Task: estimate the GGA-PBEsol result for GaAl4P5 [I-4] (ε_biax = -0.5% in the (110) plane) (remark: without LO-TO splitting).
Answer: highest Γ-point phonon frequency 440 1/cm

Task: estimate the r2SCAN+D3(BJ) result for tantalum(IV) selenide [R-3m] (remark: without LO-TO splitting).
Answer: highest Γ-point phonon frequency 268 1/cm

Q: What does PET-OMat-S (machine-learned potential) give for C16 Zr2Ni [I4/mcm] (ε = +2.25% along [110], all other strain components zero) (remark: without LO-TO splitting)?
A: The highest Γ-point phonon frequency is 200 1/cm.

Q: What does rVV10 give for GeBi2Te4 [R-3m] (uniaxial strain ε = -3.6% along [1-100]) (remark: without LO-TO splitting)?
A: The highest Γ-point phonon frequency is 144 1/cm.
In experiments on unstrained GeBi2Te4 (R-3m), the highest zone-centre phonon is 159.8 cm⁻¹ (single crystal, 4 K, Raman scattering).

Task: estimate the AM05 result for NiAg2 [I4/mmm] (remark: without LO-TO splitting).
Answer: highest Γ-point phonon frequency 218 1/cm

Q: What does MACE-MPA-0 (machine-learned potential) give for ScInAl2N4 [P2/m] (remark: without LO-TO splitting)?
A: The highest Γ-point phonon frequency is 612 1/cm.

Task: estimate the Stillinger-Weber (force field) result for Hg2Zn2STe3 [Pm] (remark: without LO-TO splitting).
Answer: highest Γ-point phonon frequency 393 1/cm

Task: estimate the MACE-MPA-0 (machine-learned potential) result for Rb2CaCl2I2 [I4/mmm] (remark: without LO-TO splitting).
Answer: highest Γ-point phonon frequency 242 1/cm